DFT results

1. L21 TiCu2Al: HSE06 hybrid DFT mean atomic volume 13.5 A^3/atom; vs experiment: volume = 13.66 Å³/atom (diffraction)
2. monoclinic AgPb2Br5 [C2/c], at 0.5 GPa: DFT (PBEsol) mean atomic volume 27.9 A^3/atom; vs experiment: AgPb2Br5 (C2/c) at ambient pressure: volume = 29.22 Å³/atom (diffraction)
3. Fr2KBiH2F4 [I4/mmm]: DFT (PBEsol) mean atomic volume 22.0 A^3/atom
4. Mg4Sn3GeSb8 [P1]: DFT (PBEsol) mean atomic volume 33.5 A^3/atom
5. Ge5C [P21], +1.5% uniaxial strain along [010]: r2SCAN meta-GGA mean atomic volume 17.3 A^3/atom
6. monoclinic BaSr7Si16 [Pm]: PET-OMat-S (machine-learned potential) mean atomic volume 26.4 A^3/atom
7. orthorhombic Bi2WO6 [Aea2]: r2SCAN meta-GGA mean atomic volume 14.0 A^3/atom; vs experiment: Bi2WO6 (Pca21): volume = 13.55 Å³/atom (diffraction)
8. orthorhombic HfTiPd2W2 [Imm2]: HSE12s mean atomic volume 16.9 A^3/atom
9. Ni3In [P63/mmc], -2.4% uniaxial strain along [1-100]: r2SCAN meta-GGA mean atomic volume 12.6 A^3/atom
10. Sn5GeSi4C2 [Cm], -1% biaxial strain in the (001) plane: r2SCAN meta-GGA mean atomic volume 21.4 A^3/atom
11. orthorhombic In2Al2PSb2As [Pmm2]: r2SCAN meta-GGA mean atomic volume 28.0 A^3/atom
12. rhombohedral Sn4Se3Te [R-3m]: r2SCAN meta-GGA mean atomic volume 28.4 A^3/atom